AlGaN2 (P3m1), -2.4% uniaxial strain along [0001]
functional: MACE-MPA-0+D3(BJ) (machine-learned potential)
mean atomic volume: 11 Å³/atom

C4H5N3O2 (P1), at 3 GPa
functional: PET-OMat-S+D3(BJ) (machine-learned potential)
remark: doubtful: it relaxed to a cell whose proportions differ from the given one's by over 8%
mean atomic volume: 8 Å³/atom
lab value: C4H5N3O2 (P1) at ambient pressure: volume 9.69 Å³/atom (105 K, diffraction)

CrNiCo₄Al₂ (R3̄m, no. 166)
functional: r2SCAN
mean atomic volume: 11 Å³/atom

Rb₅CuBiAs (R3m, no. 160)
functional: SevenNet-l3i5 (machine-learned potential)
mean atomic volume: 40 Å³/atom

rutile niobium(IV) oxide
functional: r²SCAN+SOC
mean atomic volume: 12 Å³/atom
lab value: NbO2 (I41/a): volume 11.71 Å³/atom (diffraction)

Sn4AsP3 (Pm-3m)
functional: r2SCAN
mean atomic volume: 22 Å³/atom

Zr4HfCrN6 (C2/m)
functional: MACE-MPA-0 (machine-learned potential)
mean atomic volume: 13 Å³/atom

tungstenite (tungsten(IV) sulfide) (P6₃/mmc, no. 194)
functional: rev-vdW-DF2
mean atomic volume: 18 Å³/atom
lab value: volume 17.68 Å³/atom (diffraction)

CsBe₄As₃ (P4/mmm, no. 123), -3% axial strain in the [001] direction
functional: r2SCAN
mean atomic volume: 19 Å³/atom

Ga₂AlAs₃ (Cmc2₁, no. 36), -1% axial strain in the [100] direction
functional: r2SCAN
mean atomic volume: 23 Å³/atom

ZnGa₂Po₄ (Aem2, no. 39)
functional: PET-MAD-S 1.6 (machine-learned potential)
mean atomic volume: 33 Å³/atom

Ta4NbFe (C2/m)
functional: r2SCAN
mean atomic volume: 17 Å³/atom

GdMnTiSn2 (I-4m2)
functional: MACE-MPA-0 (machine-learned potential)
remark: not the ground state
mean atomic volume: 22 Å³/atom

C₁₀H₅ClO₃ (P1̄, no. 2), pressurized to 6 GPa
functional: r²SCAN+D3(BJ)-ATM
mean atomic volume: 9 Å³/atom
lab value: C10H5ClO3 (P-1) at ambient pressure: volume 10.95 Å³/atom (100 K, diffraction)

Hf₂CoCu₃Al₂ (P3m1, no. 156), +0.8% axial strain in the [112̄0] direction
functional: PBEsol
mean atomic volume: 15 Å³/atom

Ga₃AlN₂As₂ (Pm, no. 6), (001) plane strained biaxially by +2%
functional: r2SCAN
mean atomic volume: 17 Å³/atom

CsAgGeF6 (P312)
functional: HSE06
mean atomic volume: 21 Å³/atom

La₄GeSi₃ (Pmm2, no. 25), (001) plane strained biaxially by +0.75%
functional: HISS
mean atomic volume: 26 Å³/atom

Tl₃Ga₃Se₄Te₂ (Cm, no. 8)
functional: PET-MAD-S 1.6+D3(BJ) (machine-learned potential)
mean atomic volume: 30 Å³/atom

ZrNi2Sb2 (I4/mmm)
functional: LDA
mean atomic volume: 17 Å³/atom

NbMo3S2Se6 (P3m1)
functional: r²SCAN+D3(BJ)
mean atomic volume: 20 Å³/atom

Zn₂InP₂ (I4/mmm, no. 139)
functional: r2SCAN
mean atomic volume: 20 Å³/atom

Pt₃CuZn₄ (Cmcm, no. 63)
functional: PBEsol
mean atomic volume: 14 Å³/atom

Mg2Al2Se5 (P-3m1), at 2 GPa
functional: SCAN+rVV10
mean atomic volume: 22 Å³/atom

IrNiP (P4/nmm, no. 129)
functional: MACE-MPA-0 (machine-learned potential)
mean atomic volume: 12 Å³/atom

RhAuCu₄ (Pmmm, no. 47)
functional: PET-OMAD-S (machine-learned potential)
mean atomic volume: 13 Å³/atom

KV2Br6 (P-31m), spins alternating (11-20) planes
functional: r2SCAN
mean atomic volume: 32 Å³/atom

Cu₄Zn₂SiGeS₈ (C2, no. 5)
functional: PBEsol
mean atomic volume: 18 Å³/atom

Ru2Co3Si10 (R-3m), at 7.5 GPa
functional: PBEsol
mean atomic volume: 13 Å³/atom

In₄NSb₃ (R3m, no. 160), pressurized to 1.5 GPa
functional: MACE-MPA-0 (machine-learned potential)
mean atomic volume: 30 Å³/atom

Mg₂SiO₄ (dimagnesium silicate) (Cmc2₁, no. 36)
functional: r2SCAN
mean atomic volume: 9 Å³/atom
lab value: Mg2SiO4 (Pnma): volume 10.37 Å³/atom (diffraction)

Sn₂Te₃ (P1, no. 1)
functional: PET-OMat-S (machine-learned potential)
mean atomic volume: 34 Å³/atom